Computed values

At the r²SCAN level, Cs2Ir5O10 [Amm2] shows a shear modulus G of 23 GPa and an E of 62 GPa.
According to r²SCAN, ReIr3Pt2 [P2/m] has a shear modulus G of 148 GPa and an E of 387 GPa.
At the r2SCAN+rVV10 level, LaSiTe3 [P21/c] shows a shear modulus G of 19 GPa and an E of 49 GPa.
According to r²SCAN, hexagonal CsSc12Se15 [No. 189] has a shear modulus G of 19 GPa and an E of 48 GPa.
According to r²SCAN, monoclinic Si9O17Te [No. 4] has a shear modulus G of 38 GPa and an E of 67 GPa.
According to r²SCAN, tetragonal MgBeTe2 [No. 122] has a shear modulus G of 23 GPa and an E of 60 GPa.
At the r²SCAN level, orthorhombic YZr2Mo4Ge2Si2 [No. 71] shows a shear modulus G of 84 GPa and an E of 215 GPa.
According to r²SCAN, ilmenite-type sodium niobate [No. 148] has a shear modulus G of 44 GPa and an E of 112 GPa.
At the r2SCAN+rVV10 level, rhombohedral CdAlSbSe [No. 160] shows a shear modulus G of 23 GPa and an E of 61 GPa.
At the r2SCAN+rVV10 level, trigonal Sc2Zr2C3Cl2 [No. 164] shows a shear modulus G of 46 GPa and an E of 116 GPa.
According to r²SCAN, monoclinic IrSn2Si [No. 14] has a shear modulus G of 50 GPa and an E of 127 GPa.
At the GGA-PBEsol level, tetragonal Ba2ZnHfGeO3 [No. 129] shows a shear modulus G of 60 GPa and an E of 149 GPa.
According to r2SCAN+rVV10, triclinic KNaBiS2 [No. 2] has a shear modulus G of 8 GPa and an E of 22 GPa.
According to r²SCAN, RbHfAsS [Pmmn] has a shear modulus G of 13 GPa and an E of 35 GPa.
According to r²SCAN, InGaO3 [Pna21] has a shear modulus G of 52 GPa and an E of 139 GPa.
According to r2SCAN+rVV10, tetragonal ordered Na1.5Li1.5Sb [No. 115] has a shear modulus G of 21 GPa and an E of 50 GPa.
According to r2SCAN+rVV10, orthorhombic gallium(III) sulfide (Ga2S3) [No. 44] has a shear modulus G of 11 GPa and an E of 28 GPa.
According to r²SCAN, tetragonal TmTiGe [No. 129] has a shear modulus G of 63 GPa and an E of 156 GPa.
According to r²SCAN, Cu4Ga3IrTe8 [P-4] has a shear modulus G of 18 GPa and an E of 48 GPa.
According to r²SCAN, hexagonal La3BeAlO7 [No. 173] has a shear modulus G of 57 GPa and an E of 146 GPa.
At the r2SCAN+rVV10 level, Cr2ZrTe4 [P21/m] shows a shear modulus G of 31 GPa and an E of 77 GPa.
At the r²SCAN level, tetragonal TaW2Al [No. 129] shows a shear modulus G of 84 GPa and an E of 223 GPa.
According to r2SCAN+rVV10, KBaHgSeSF [Pmmn] has a shear modulus G of 19 GPa and an E of 51 GPa.
At the r2SCAN+rVV10 level, tetragonal Be2SiS4 [No. 82] shows a shear modulus G of 53 GPa and an E of 128 GPa.
According to r²SCAN, trigonal samarium oxide (Sm2O3) [No. 164] has a shear modulus G of 51 GPa and an E of 136 GPa. Experimentally, Sm2O3 (C2/m) has a shear modulus of 54.8 GPa (polycrystal, room-temperature moduli extrapolated linearly to zero porosity). Experimentally, Sm2O3 (phase not stated) has a Young's modulus of 183 GPa (293 K).
According to r2SCAN+U, rhombohedral ordered MgHf0.5Ti0.5O3 [No. 146] has a shear modulus G of 97 GPa and an E of 247 GPa.
According to r²SCAN, orthorhombic zirconium (Zr) [No. 63] has a shear modulus G of 41 GPa and an E of 109 GPa. Measurements on Zr (P63/mmc) find a shear modulus of 35.8 GPa (polycrystal) and a Young's modulus of 90 GPa.
At the GGA-PBEsol level, orthorhombic HfCu6Ga4Al2 [No. 71] shows a shear modulus G of 73 GPa and an E of 185 GPa.
According to r²SCAN, cubic Zr4Cu4In3Sn [No. 215] has a shear modulus G of 67 GPa and an E of 167 GPa.
According to r²SCAN, tetragonal Rh2NbAl [No. 123] has a shear modulus G of 114 GPa and an E of 293 GPa.
At the r²SCAN level, tetragonal Hf5N4 [No. 87] shows a shear modulus G of 129 GPa and an E of 329 GPa.
According to r²SCAN, tetragonal LaIrC2 [No. 76] has a shear modulus G of 65 GPa and an E of 172 GPa.